Computed values

Formula  Symmetry  Case  Method  Remark  Result  expt.
ZnNaAs  P4/nmm  -  HSEsol  -  calculated bandgap 1.16 eV  -
MnCs2F6  Fm-3m  -  revPBE  -  largest single-site spin moment (m_max) 2.700 Bohr magnetons  -
zinc-blende CdS  F-43m  -  DFT (LDA)  -  V/N 24.4 Å³ per atom  volume 24.81 Å³/atom (diffraction)
Cs2LiInCl6  R-3m  -  vdW-DF  -  V/N 30.7 Å³ per atom  volume 28.02 Å³/atom (diffraction)
LiBO2  P21/c  (010) facet, thickness t = 6.6 Å  LAK  -  electron affinity 0.89 eV  -
GeSi2N4  I-42d  neutral Si_i defect, 28-site supercell  PBE+D3(BJ)  -  calculated widest band gap in the vicinity of the Fermi level 0.657 eV; calculated energy of the lowest unoccupied state relative to the highest occupied state 0.630 eV  -
Al5AuW2  P4/mmm  neutral Al_W defect (next to 8 Al and 4 Au), vs. pure elements, 32 atoms/cell  DFT-PBE  -  formation energy 0.13 eV  -
brizziite (NaSbO3)  -  (11-20) facet, thickness t = 5.3 Å  optB88-vdW  -  calculated bandgap 2.34 eV  bulk NaSbO3 (ilmenite, R-3): band gap 3.6 eV
NbWSe4  P-6m2  Ta substituting for Nb, 1 in 4  DFT (LDA)  -  D(E) averaged from about 0.4 eV below to about 0.4 eV above EF 0.394 states/eV per atom  -
C54-TiSi2  -  (100) facet, thickness t = 7.2 Å  DFT (r2SCAN)  -  WF 3.92 eV  TiSi2 (Fddd): work function 3.95 eV
Li5In4  P-3m1  (11-20) surface, 4.7 Å film  DFT (r2SCAN)  -  D(E) averaged from about 0.2 eV below to about 0.2 eV above EF 0.255 states/eV per atom  -
beta-Si3N4  -  C_N defect (site 1 of 2), substituted fraction x = 1/16  DFT-PBE  -  substitution energy E_sub 3.42 eV  -
Cd2RbCsBr6  Fm-3m  -  DFT (r2SCAN)  -  compression modulus 30 GPa  -
Ga5InAs6  Cm  (010) facet, thickness t = 6.2 Å  PET-MAD-S 1.6+D3(BJ) (machine-learned potential)  -  surface energy γ 0.84 J m-2  -
WNbGeSi3  Pm  neutral V_Nb defect (next to 2 Ge and 8 Si), 24-site supercell  DFT-PBE  -  D(E) averaged from about 0.4 eV below to about 0.4 eV above EF 0.330 states/eV per atom  -
IrO2  -  (100) film, about 11 Å thick, with Se for the outermost O  DFT-PBE  -  WF 4.95 eV  -
half-Heusler NiScSb  F-43m  (110) facet, thickness t = 19.2 Å  PBE0  -  electron affinity 3.24 eV  -
SnSb2Te4  R-3m  -  rVV10  doubtful: the gap is so narrow that the bands may be crossed or inverted  calculated bandgap 0.09 eV  -
Si3Sn2Ge  Cm  -  GFN1-xTB (tight binding)  -  V/N 25.5 Å³ per atom  -
Al4CuIrRu2  Pmmm  neutral Al_Ir defect, 32-site supercell  DFT-PBE  -  average outward relaxation of the first-neighbor shell around the defect 0.088 angstrom; largest displacement of a host atom 0.091 angstrom  -
BiSbSeTe2  -  neutral Te_Se defect in a sheet, vs. pure elements, 35 atoms/cell  DFT-PBEsol  doubtful: it includes the strain energy of another functional's geometry  formation energy 0.55 eV  -
SnSi3CGe3  P3m1  neutral C_Si defect (site 1 of 3), 32-site supercell  DFT-PBE  -  D(E) averaged from about 0.4 eV below to about 0.4 eV above EF 0.081 states/eV per atom  -
Lu3Pt2NiBi3  Imm2  -  DFT-PBEsol  -  compression modulus 101 GPa  -
Al3Tl3Se5Te  Cm  -  r2SCAN+D4  -  V/N 29.1 Å³ per atom  -